{"formula": "chalcopyrite AgInS2", "sg": "I-42d, No. 122", "xc": "revTPSS", "a-axis length [angstrom]": 5.910, "unit-cell parameter c [angstrom]": 11.330, "expt.": "a = 5.828, c = 11.19 Å (chalcopyrite, 298 K, low-temperature form)"}
{"formula": "KF", "sg": "Fm-3m", "xc": "revPBE+D3", "computed band gap E_g [eV]": 6.29, "expt.": "band gap = 10.8 eV (rock salt, mostly low-temperature values)"}
{"formula": "tetragonal CdSe4SnTl2", "sg": "I-42m, No. 121", "xc": "BEEF-vdW", "computed band gap E_g [eV]": 0.93, "expt.": "band gap = 1.32 eV (300 K, optical absorption)"}
{"formula": "rhombohedral Al3H6KO14S2", "sg": "R-3m, No. 166", "xc": "r2SCAN", "formation enthalpy [eV per atom]": -2.00, "expt.": "formation enthalpy = -2.0608 eV/atom (alunite, 298 K, synthetic, almost stoichiometric)"}
{"formula": "cubic Ba6Ge25", "sg": "P4132, No. 213", "xc": "revPBE", "longitudinal sound velocity [km/s]": 3.32, "transverse sound velocity [km/s]": 1.85, "Debye temperature (Θ_D) [K]": 205, "expt.": "Debye temperature = 250 K (type-IX clathrate, calorimetric, heat capacity)"}
{"formula": "dolomite (C2CaMgO6)", "xc": "vdW-DF3-opt2, Reuss's bound, as under hydrostatic pressure", "compression modulus [GPa]": 92, "expt.": "bulk modulus = 94.9 GPa (dolomite, single crystal, 298 K, adiabatic)"}
{"formula": "Fe5O12Tb3 garnet", "xc": "revPBE", "shear modulus (isotropic average) [GPa]": 64.2, "aggregate Young's modulus [GPa]": 167, "effective isotropic Poisson ratio": 0.298, "stiffness matrix element C11 [GPa]": 222, "stiffness matrix element C12 [GPa]": 95.7, "stiffness matrix element C13 [GPa]": 95.7}
{"formula": "hexagonal Cs2O12TeW3", "sg": "P63, No. 173", "xc": "HSE06", "stiffness matrix element C33 [GPa]": 41.3, "stiffness matrix element C44 [GPa]": 14.8, "stiffness matrix element C66 [GPa]": 42.5}
{"formula": "cubic EuF2", "xc": "B3LYP", "remark": "of the electrons alone, at long wavelengths", "refractive index (RI)": 1.55, "birefringence": 0.000, "expt.": "refractive index = 1.555 (fluorite)"}
{"formula": "rock-salt INa", "xc": "BEEF-vdW", "longitudinal sound velocity [km/s]": 2.84, "transverse sound velocity [km/s]": 1.64, "Debye temperature (Θ_D) [K]": 165, "expt.": "longitudinal speed of sound = 2.72 km/s (298 K), transverse speed of sound = 1.518 km/s (NaCl structure, polycrystal, derived from elastic constants and density, VRH average), Debye temperature = 164 K (calorimetric, near 0 K, from T^3 law)"}
{"formula": "Na3Li(SO4)2·6H2O", "sg": "R3c", "xc": "rev-vdW-DF2", "computed smallest direct band-gap energy E_g,dir [eV]": 5.17}
{"formula": "D8m Mo5Si3", "xc": "r2SCAN-L", "net spin moment [Bohr magnetons per atom]": 0.00}
{"formula": "GdB6", "sg": "Pm-3m", "xc": "PBE+D3", "a-axis length [angstrom]": 4.079, "expt.": "a = 4.107 Å"}
{"formula": "rock-salt OV", "case": "geometry: r2SCAN+U", "xc": "HSE06", "computed smallest direct band-gap energy E_g,dir [eV]": 3.63}
{"formula": "orthorhombic ClFeO", "sg": "Pmmn, No. 59", "xc": "PBE+U", "formation enthalpy [eV per atom]": -1.40, "expt.": "formation enthalpy = -99.1 kcal/mol (298 K)"}
{"formula": "L21 InPd2Ti", "xc": "B3LYP", "Ti spin moment [μ_B]": 0.61}